With vdW-DF-C09, we obtain for La₂Au₃Sb (space group Pmm2) (remark: doubtful: it includes the strain energy of another functional's geometry) an E_form of -0.77 eV/atom.
Calculations on Sr₂AuAs (space group R3m) with AK13 yield a calculated electronic band gap of 1.35 eV.
With hybrid DFT (HSE06), we obtain for Ag₂ZnGeS₄ (space group Pc) a theoretical density of 4.574 g/cc, a mean NN distance of 2.322 Å, a length of lattice vector a of 6.498 Å, a unit-cell parameter b of 6.697 Å, a c-axis length of 10.32 Å and a conventional-cell β of 128.8 °. Experimentally, Ag2ZnGeS4 (tetragonal) has a density of 4.6799 g/cm³ (calculated from X-ray lattice parameters).
With DFT (r2SCAN), we obtain for ScAsSe₃ (space group P2₁/m) (remark: without LO-TO splitting) a highest phonon wavenumber at q = 0 (without LO–TO splitting) of 283 1/cm.
Calculations on Ge₂Sn₃S₇Se₃ (space group P3m1) with HSE06+D3(BJ) yield an E_form of -0.45 eV/atom.
With HSEsol, we obtain for FePt₂Ni (space group P4/mmm) (uniaxially strained by -2.25% along [001]) a lowest optical phonon frequency at Γ (imaginary shown as negative) of 115.1 1/cm.
Calculations on wurtzite boron phosphide (space group P6₃mc) (under biaxial strain of +2.25% in the (112̄0) plane, other dimensions fixed) with DD-r²SCANH yield a calculated minimum direct band gap of 3.340 eV. Measurements on BP (F-43m) find a smallest direct gap of 4.25 eV (film, photo- and electroreflectance).
With MACE-MPA-0 (machine-learned potential), we obtain for Mg3RhGa2 (space group Immm) (+2% uniaxial strain along [100]) (remark: doubtful: it relaxed to a cell whose proportions differ from the given one's by over 8%) an energy relative to the unstrained structure of 1.080 meV per atom and a stress along the uniaxial loading direction (positive for tension) of 0.875 GPa.
Calculations on CrP (space group I41md) with hybrid DFT (HSE06) yield a DOS within ~0.2 eV of EF of 0.588 states/eV per atom and an avg. Fermi velocity vF of 3.671 10⁵ m/s.
With PET-MAD-S 1.6 (machine-learned potential), we obtain for TaAu (space group Cmme) (remark: doubtful: it relaxed to a cell whose proportions differ from the given one's by over 8%) a lowest optical phonon frequency at Γ (imaginary shown as negative) of 23.70 1/cm.
With hybrid DFT (HSE06), we obtain for Sc₂GaN₃ (space group I4/mmm) (-1% isotropic strain within the (001) plane) a calculated electronic band gap of 1.49 eV.
With hybrid DFT (HSE06), we obtain for Mg₅NbO₆ (space group C2/m) (remark: doubtful: a missing or small moment may come from starting with too little spin, or none) an E_form of -2.32 eV/atom.
Calculations on Ba₄P₂O (space group Cmce) (-0.5% isotropic strain within the (001) plane) with DFT (r2SCAN) (remark: doubtful) yield an orientationally averaged electronic relative permittivity εr,∞ of 7.007 and a long-wavelength index of refraction (isotropic average) of 2.647.
Calculations on SrCuZn2Sn (space group Imm2) (on the lattice of SrAuZn2Sn) with DFT (PBEsol) yield an electron-phonon coupling parameter of 0.585 and an electronic MFP λe (T = 300 K) of 5.856 nm.
Calculations on Rb₂AuF (space group R3̄m) with hybrid DFT (HSE06) yield a calculated minimum direct band gap of 3.149 eV.
With MACE-MPA-0 (machine-learned potential), we obtain for YMn₂Ga₂C (space group P4/mmm) a lowest optical phonon frequency at Γ (imaginary shown as negative) of -48.32 1/cm.
Calculations on Ti₃Pd₅ (space group P4/mmm) (+1.6% isotropic strain within the (110) plane) with hybrid DFT (HSE06) (remark: doubtful: the k-mesh, or the interpolation on it, may be too coarse) yield a DOS within ~0.2 eV of EF of 0.420 states/eV per atom.
With DD-r²SCANH, we obtain for Sr₅MgS₆ (space group C2/m) (uniaxially strained by -2.4% along [010]) a calculated minimum direct band gap of 4.801 eV.
With DFT (PBEsol), we obtain for MgFeNi₂C (space group P4/mmm) (uniaxially strained by -1.5% along [100]) (remark: without LO-TO splitting) a highest phonon wavenumber at q = 0 (without LO–TO splitting) of 658 1/cm.
With HSE12s, we obtain for RaAuSeF (space group P4/nmm) a V/N of 23.5 Å^3/atom.
With DFT (PBEsol), we obtain for Rb₃K₃TeS₂Se₃ (space group R3) (uniaxially strained by -0.75% along [11̄00]) a calculated electronic band gap of 0.71 eV.
With DFT (PBEsol), we obtain for CaNiRuGe2 (space group I-4m2) a DOS within ~0.2 eV of EF of 0.380 states/eV per atom, a shear modulus (VRH average) of 61.60 GPa, a VRH Young's modulus of 155.9 GPa, an elastic modulus C11 of 187.3 GPa, an elastic modulus C12 of 81.58 GPa and an elastic modulus C13 of 73.60 GPa.
Calculations on RaMg₂S₂O (space group Immm) with PET-MAD-S 1.6 (machine-learned potential) yield a shear modulus (VRH average) of 33.24 GPa, a VRH Young's modulus of 86.35 GPa, a Poisson's ratio (Hill) of 0.299, a longitudinal sound velocity vl (polycrystalline) of 5.002 km s⁻¹, a transverse acoustic velocity vT in polycrystalline form of 2.678 km s⁻¹ and a ΘD (elastic) of 321.8 K.
Calculations on GaAl3PSb3 (space group Pm) with TASK yield a calculated minimum direct band gap of 1.503 eV.
Calculations on cubic calcium fluoride with AFQMC yield a cohesive energy of the solid of 5.448 eV/atom. In the lab, it shows a cohesive energy of 1548 kJ/mol (298 K, enthalpy of atomization at 25 C).
Calculations on NaPtPS₄ (space group I4/mcm) (at 0.5 GPa) with hybrid DFT (HSE06) yield a calculated electronic band gap of 2.56 eV.
With hybrid DFT (HSE06), we obtain for Rb₅CuO₂Te (space group P4/mmm) a lowest optical phonon frequency at Γ (imaginary shown as negative) of 44.62 1/cm.
Calculations on aluminium niobate (space group I4̄m2) (+1% isotropic strain within the (001) plane) with SCAN yield a calculated electronic band gap of 2.13 eV.
With r²SCAN+D3(BJ), we obtain for Si₂Se₃O (space group C2) a calculated electronic band gap of 2.91 eV.
Calculations on In₅NP₂As₂ (space group R3m) (at 4 GPa) with DFT (PBEsol) yield a V/N of 23.1 Å^3/atom.
Calculations on Cu₃NCl₂I (space group Pm) with MACE-MPA-0 (machine-learned potential) yield a shear modulus (VRH average) of 6.92 GPa, a VRH Young's modulus of 18.61 GPa, a Poisson's ratio (Hill) of 0.345, a longitudinal sound velocity vl (polycrystalline) of 2.575 km s⁻¹, a transverse acoustic velocity vT in polycrystalline form of 1.254 km s⁻¹ and a ΘD (elastic) of 150.4 K.
With DFT (r2SCAN), we obtain for HfZrAg₂ (space group P4mm) a DOS within ~0.2 eV of EF of 0.529 states/eV per atom and an avg. Fermi velocity vF of 4.725 10⁵ m/s.